Computed values

Q: What does HSE06 with spin–orbit coupling give for Si0.875Sn0.125/Si0.03125Ge0.96875 on Ge(001) (remark: the electron barrier from the first layer into the second missed its lab check)?
A: The VBO (Si0.875Sn0.125 − Si0.03125Ge0.96875) is -0.444 eV and the calculated bandgap of Si0.875Sn0.125 is 0.733 eV.

Task: estimate the r2SCAN with spin–orbit coupling result for Ni2 Pd1 Pt2 in C2/m, #12.
Answer: magnetocrystalline anisotropy coefficient 4.85 MJ/m³, anisotropy energy E_ani 1.0 meV per magnetic atom, magnetocrystalline anisotropy field μ₀H_A 25 T, magnetic hardness parameter 5.04 and theoretical maximum energy product 48 kJ/m³

Task: estimate the DFT-r2SCAN result for Ca1 Mg2 Mo1 N4 in Pmn2_1, #31.
Answer: polaron effective mass m*_p (electron) 4.2 m₀ and effective mass of the hole polaron 8.1 m₀

Task: estimate the r2SCAN+rVV10 shifted to the HSE06 gap result for K2 O1 S3 U1 in Immm, #71.
Answer: absorption coefficient at 589 nm from direct transitions 13 per μm

Task: estimate the DFT-r2SCAN result for Cs1 O3 V1 in Pbcm, #57 (at a temperature of 300 K).
Answer: 50% quantile of the κ_L-weighted phonon frequency distribution for a 100 nm grain size 238 1/cm

Q: What does r2SCAN with HSE06 band edges give for an iron-for-aluminum substitution in delafossite AgAlO2 in R-3m, #166 (atomic chemical potentials pinned by the products of host decomposition)?
A: The formation energy in the +2 charge state with the Fermi level at the valence band maximum is -0.06 eV, the formation energy in the +1 charge state with the Fermi level at the valence band maximum is -0.55 eV and the formation energy in the 0 charge state with the Fermi level at the valence band maximum is 0.40 eV.

Task: estimate the DFT-r2SCAN result for Ag1 Ca2 Y1 in P4mm, #99.
Answer: elastic constant C33 35.8 GPa

Task: estimate the DFT-r2SCAN result for O3 Te1 Zn1 in Pbca, #61.
Answer: effective mass of the hole polaron 9.7 m₀

Task: estimate the r2SCAN with HSE06 band edges result for Cl on O's site in Nb2MoO8 in P1 (site 1a at 1.0 0.55 0.0, in the growth that favours it most) (remark: further charges may be stable).
Answer: formation energy in the +1 charge state with the Fermi level at the valence band maximum -0.99 eV

Task: estimate the r2SCAN+rVV10 result for Au2 Ca1 La1 Sb2 in P6_3/mmc, #194.
Answer: zz component of the Au electric-field-gradient tensor in its principal axis system 17.8 ×10²¹ V/m², EFG asymmetry parameter η at the Au site 0.00, absolute value of the nuclear quadrupole coupling constant of gold 235 MHz and frequency of the uppermost Au NQR line 117 MHz

Task: estimate the r2SCAN with spin–orbit coupling result for Ir1 O6 Sr1 Ti1 in P312, #149.
Answer: m_L(Ir) with the spin axis along [−0.14 0 1] -0.028 μB, m_L(O) with the spin axis along [−0.14 0 1] 0.014 μB, m_L(Ir) with the spin axis along [1 0 0.13] -0.018 μB and m_L(O) with the spin axis along [1 0 0.13] 0.011 μB

Task: estimate the r2SCAN with spin–orbit coupling result for Fe1 Pd13 in C2/m, #12.
Answer: magnetocrystalline anisotropy coefficient 0.81 MJ/m³, anisotropy energy E_ani 1.1 meV per magnetic atom, magnetocrystalline anisotropy field μ₀H_A 4.6 T, magnetic hardness parameter 2.30 and theoretical maximum energy product 38 kJ/m³

Task: estimate the r2SCAN+rVV10 with HSE06 band edges result for an α-BiNbO4(010)/cubic Si(110) stack (remark: this method missed its lab check).
Answer: CBO (BiNbO4 − Si) 0.01 eV

Q: What does r2SCAN with spin–orbit coupling give for Li2 O4 U1 in Pnma, #62?
A: The ratio of electrical conductivity to relaxation time at 900 K without doping is 8.2e-05 ×10¹⁸ per Ω m s.

Q: What does r2SCAN with spin–orbit coupling give for Mn1 Si2 in P4/mmm, #123?
A: The orbital moment μ_L of Mn for spins parallel to the a axis is 0.035 μB.

Task: estimate the r2SCAN+rVV10 with HSE06 band edges result for an orthorhombic BaCeO3(010)/cubic PbSe(100) stack (remark: this method missed its lab check).
Answer: CBO (BaCeO3 − PbSe) 1.55 eV

Q: What does DFT-r2SCAN give for Au2 Pd1 Zn8 in Imm2, #44?
A: The absolute value of the nuclear quadrupole coupling constant of gold is 157 MHz and the frequency of the uppermost Au NQR line is 90.2 MHz.

Task: estimate the DFT-r2SCAN result for Ge1 S2 Sr1 in Pmc2_1, #26.
Answer: vibrational free energy at 200 K 8 meV per atom

Q: What does r2SCAN with spin–orbit coupling give for Cr1 Ir9 Nb2 in P4/mmm, #123?
A: The Nb orbital moment for magnetization along the c axis is -0.010 μB and the orbital moment μ_L of Nb for spins parallel to the a axis is -0.013 μB.

Q: What does DFT-r2SCAN give for Au1 Ga1 Sc1 in P-6m2, #187?
A: The zz component of the Au electric-field-gradient tensor in its principal axis system is 34.6 ×10²¹ V/m², the EFG asymmetry parameter η at the Au site is 0.00, the absolute value of the nuclear quadrupole coupling constant of gold is 457 MHz and the frequency of the uppermost Au NQR line is 229 MHz.

Q: What does r2SCAN with HSE06 band edges give for the titanium vacancy in O4 Sn1 Ti1 in I4_1md, #109?
A: The no. of unpaired e⁻ (charge +4) is 2.

Q: What does r2SCAN+rVV10 give for Bi2 Cs3 Tb1 Te6 in C2/m, #12 (remark: 4f levels left out)?
A: The calculated E_gap with SO coupling is 1.27 eV and the calculated spin-orbit-corrected direct band-gap energy is 1.42 eV.

Task: estimate the r2SCAN with spin–orbit coupling result for Fe2 Pt3 in Fdd2, #43.
Answer: Fe orbital moment for magnetization along the b axis 0.073 μB and orbital moment μ_L of Fe for spins parallel to the a axis 0.081 μB

Q: What does r2SCAN with spin–orbit coupling give for Ce2Fe2O5S2 in I4/mmm?
A: The Fe orbital moment for magnetization along the c axis is 0.013 μB and the Fe orbital moment for magnetization along [1 −1 0] is 0.017 μB.

Task: estimate the r2SCAN+rVV10 result for ordered Hg0.5Zn0.5Se0.5S0.5 in R3m, #160.
Answer: u_rms of Hg along c at 298 K 0.189 Å, √⟨u_⊥c²⟩ of Hg at 298 K 0.187 Å, u_rms of Zn along c at 298 K 0.137 Å, √⟨u_⊥c²⟩ of Zn at 298 K 0.132 Å, u_rms of Se along c at 298 K 0.141 Å and √⟨u_⊥c²⟩ of Se at 298 K 0.110 Å

Q: What does DFT-r2SCAN give for the 193Ir Mössbauer spectrum of Co1 Ir1 Pt1 Ta1 in Pmmm, #47?
A: The nuclear quadrupole splitting of Ir is 0.78 mm/s, the zz component of the Ir electric-field-gradient tensor in its principal axis system is 4.93 ×10²¹ V/m² and the EFG asymmetry parameter η at the Ir site is 0.44.

Q: What does DFT-r2SCAN give for Ca2 Ir1 N1 Pd1 in P4/mmm, #123?
A: The zz component of the Ir electric-field-gradient tensor in its principal axis system is -57.4 ×10²¹ V/m² and the EFG asymmetry parameter η at the Ir site is 0.00.

Task: estimate the GW (G₀W₀@r2SCAN) result for KCuHfS3 in Cmcm.
Answer: calculated E_gap 1.9 eV
As measured, it has an optical gap of 1.7 eV (roughly, at an unstated temperature, by diffuse reflectance, on a powder).

Q: What does r2SCAN with spin–orbit coupling give for TiFeCo6 in P4/mmm?
A: The magnetocrystalline anisotropy coefficient is 0.12 MJ/m³, the anisotropy energy E_ani is 0.0097 meV per magnetic atom, the magnetocrystalline anisotropy field μ₀H_A is 0.21 T, the magnetic hardness parameter is 0.27 and the theoretical maximum energy product is 205 kJ/m³.

Q: What does HSE06 with spin–orbit coupling give for hole transport in zircon LuVO4?
A: The Seebeck coefficient α for a doping density of 1e+18/cm³ at 600 K is 816 uV/K, the Seebeck coefficient α for a doping density of 1e+19/cm³ at 600 K is 618 uV/K, the Seebeck coefficient α for a doping density of 1e+20/cm³ at 600 K is 421 uV/K and the Seebeck coefficient α for a doping density of 1e+21/cm³ at 600 K is 232 uV/K.

Task: estimate the r2SCAN+rVV10 result for Rb5RuO4 in P4/nmm.
Answer: average volume of rubidium atoms by Bader partitioning 34.1 Å^3, average volume of ruthenium atoms by Bader partitioning 24.9 Å^3 and average volume of oxygen atoms by Bader partitioning 16.5 Å^3

Q: What does r2SCAN with spin–orbit coupling give for KCrAlH6 in P-6m2?
A: The Cr orbital moment for magnetization along the c axis is 0.005 μB, the Al orbital moment for magnetization along the c axis is -0.002 μB and the orbital moment μ_L of Al for spins parallel to the a axis is -0.001 μB.